Within SevenNet-0 (machine-learned potential), PrHg2 (space group P6/mmm) (remark: not the ground state) is found to have an atomic volume of 26 Å3/atom.
Within BLYP, Cd3HgZn2Te6 (space group P3m1) (at 4.5 GPa) is found to have a conduction-band effective mass of 0.07 m₀.
Within MACE-MPA-0 (machine-learned potential), MgCd4S5 (space group R3m) is found to have a lowest q = 0 optical phonon frequency ν_opt (minus sign if imaginary) of 28.08 1/cm.
Within PET-OMAD-S (machine-learned potential), α-Ga (biaxially strained by -1.5% in the (001) plane) is found to have a strain energy of 2.897 meV/atom and a mean biaxial stress (tension positive) of -1.689 GPa.
NaSbSe2 (space group R-3m) (lattice fixed to that of NaAsSe2) was studied in r2SCAN meta-GGA, where its shear modulus (VRH average) equals 32.61 GPa, its VRH-averaged elastic modulus E equals 83.99 GPa, its second-order elastic constant C11 equals 121.1 GPa, its second-order elastic constant C12 equals 42.48 GPa and its second-order elastic constant C13 equals 46.17 GPa.
Within HSE06@PBE, alpha-LiBO2 is found to have a calculated bandgap energy of 7.6 eV. When it is measured, the optical gap is 7.56 eV (vacuum-UV transmission cutoff).
GeSi5N8 (space group I-4) was studied in PET-OMat-S+D3(BJ) (machine-learned potential), where its heat of formation equals -1.0 eV per atom.
Within PET-MAD-S 1.6 (machine-learned potential), enargite Cu3AsS4 (biaxially strained by +0.75% in the (001) plane) is found to have an atomic volume of 18 Å3/atom. Experiment gives unstrained Cu3AsS4 (Pmn21) a volume of 18.46 Å³/atom (diffraction).
Within HSEsol, Sr2ZrTiO6 (space group Amm2) is found to have a calculated bandgap energy of 3.8 eV.
α-Ga4GeO8 (space group C2/m) (biaxially strained by -2% in the (010) plane) was studied in DFT (PBEsol), where its conduction-band effective mass equals 0.27 m₀.
Within r2SCAN meta-GGA, Zn3HgS2Se2 (space group Cm) is found to have a heat of formation of -0.7 eV per atom.
Within LDA (VWN), Sc6HgAlC2 (space group P4/mmm) (-0.75% biaxial strain in the (001) plane) is found to have a calculated bandgap energy of 0.0 eV.